Calculations on the cesium rubidium selenide CsRb₃Se₂ in P4̄m2 with PET-OMat-S (machine-learned potential) yield a cell volume per atom of 46.4 Å^3/atom. Calculations on LaCeTiAlO₆ in R3 with HISS yield a cell volume per atom of 11.5 Å^3/atom. Experimentally, MgS (Fm-3m) at ambient pressure has a volume of 17.61 Å³/atom (diffraction). With PET-OMat-S (machine-learned potential), we obtain for MgS (magnesium monosulfide) in P4₂/mnm (at 4 GPa) a cell volume per atom of 22.3 Å^3/atom. In experiments on P (Cmce), the volume is 19.03 Å³/atom (293 K, diffraction). Calculations on P (elemental phosphorus) in P2/m with rVV10 yield a cell volume per atom of 20.8 Å^3/atom. Calculations on intermetallic TaNb₂Mo₅ in I4/mmm (-0.5% biaxial strain in the (001) plane) with HSE12+SOC yield a cell volume per atom of 16.1 Å^3/atom. Calculations on the rubidium cesium oxide RbCsO in F4̄3m with LDA yield a cell volume per atom of 25.6 Å^3/atom. With r2SCAN, we obtain for Cd₄AsP₇ in P2 a cell volume per atom of 22.8 Å^3/atom. Calculations on intermetallic V₂MoRe in F4̄3m with MACE-MPA-0 (machine-learned potential) yield a cell volume per atom of 14.5 Å^3/atom.